{"compound": "rhombohedral BiSbSe2Te", "space_group": "R3m, rhombohedral", "method": "HSE06", "calculated minimum direct band gap [eV]": 0.695, "experiment": "BiSbSe2Te (tetradymite solid solution, R-3m): band gap = 0.3 eV (77 K, scanning tunneling spectroscopy)"}
{"compound": "Sn3ZnO4", "space_group": "Pm-3m", "method": "SevenNet-l3i5 (machine-learned potential)", "wavenumber of the lowest-lying optical phonon at the Brillouin zone centre (negative if imaginary) [1/cm]": -350.8}
{"compound": "TlTaS3", "space_group": "Pnma", "method": "AM05", "calculated minimum direct band gap [eV]": 0.523, "experiment": "band gap = 0.78 eV (chain structure of edge-sharing double octahedra, powder, optical measurement)"}
{"compound": "rhombohedral Ge2Bi2Te5", "space_group": "R3m, rhombohedral", "system": "uniaxial [1-100] strain of -1%", "method": "LDA", "V/N [Å^3/atom]": 30}
{"compound": "orthorhombic ordered Sn0.5Si0.5O2", "space_group": "Cmmm, orthorhombic", "system": "(010) biaxial strain, ε = +1.5%", "method": "PW91", "energy difference ΔE with respect to the unstrained lattice [meV atom⁻¹]": 9.221, "mean in-plane normal stress in the tension-positive convention [GPa]": 9.093}
{"compound": "rhombohedral TiBaO3", "system": "(0001) biaxial strain, ε = +2%", "method": "PBE", "lattice parameter a [Å]": 5.863, "unit-cell parameter c [Å]": 7.068, "mass per unit volume [g cm⁻³]": 5.520, "average nearest-neighbor distance ⟨d_NN⟩ [Å]": 2.055, "minimum first-shell distance around Ti [Å]": 1.866, "longest Ti–neighbour distance in the first coordination sphere [Å]": 1.866, "experiment": "unstrained TiBaO3 (R3m): a = 5.654, c = 6.953 Å (diffraction); unstrained TiBaO3 (tetragonal, P4mm): density = 6.01 g/cm³ (single crystal)"}
{"compound": "LaInV2O8", "space_group": "I-4m2", "method": "PET-MAD-S 1.6 (machine-learned potential)", "V/N [Å^3/atom]": 14}
{"compound": "trigonal ordered InSe0.75S0.25", "space_group": "P3m1, trigonal", "method": "LDA", "calculated minimum direct band gap [eV]": 0.189}
{"compound": "monoclinic ordered In0.5Al0.5N", "space_group": "Cm, monoclinic", "system": "uniaxial [100] strain of +1.5%", "method": "RPBE", "calculated band gap [eV]": 1.1, "experiment": "In0.5Al0.5N (alloy, wurtzite, P63mc): optical gap = 2.56 eV (film, sputtered on sapphire, degenerate n-type 10^20-10^21 cm-3, Burstein-Moss shifted)"}
{"compound": "monoclinic TiTaGeSi3", "space_group": "C2, monoclinic", "system": "constrained to the HfTiGeSi3 lattice", "method": "PBE", "DOS near E_F (about ±0.2 eV) [states/eV per atom]": 0.306}
{"compound": "Bi2Te2Se", "system": "two-dimensional crystal, isotropic in-plane strain of +1%", "method": "PET-OMat-S+D3(BJ) (machine-learned potential)", "wavenumber of the lowest-lying optical phonon at the Brillouin zone centre (negative if imaginary) [1/cm]": 38.04}
{"compound": "trigonal ordered WS0.75Se1.25", "space_group": "P3m1, trigonal", "system": "(0001) biaxial strain, ε = +2%", "method": "LDA", "calculated minimum direct band gap [eV]": 0.735}
{"compound": "Nb2PdS6", "system": "two-dimensional crystal", "method": "PBE", "DOS near E_F (about ±0.2 eV) [states/eV per atom]": 0.176}
{"compound": "tetragonal GeScSbSe4", "space_group": "I-4m2, tetragonal", "method": "PET-OMat-S (machine-learned potential)", "V/N [Å^3/atom]": 25}
{"compound": "Si3Ge3N8", "space_group": "R3", "method": "HSE06@PBE", "calculated minimum direct band gap [eV]": 4.430}
{"compound": "Ga6P2AsSb3", "space_group": "P3m1", "method": "LDA", "remark": "doubtful: it includes the strain energy of another functional's geometry", "E_form [eV/atom]": -0.2}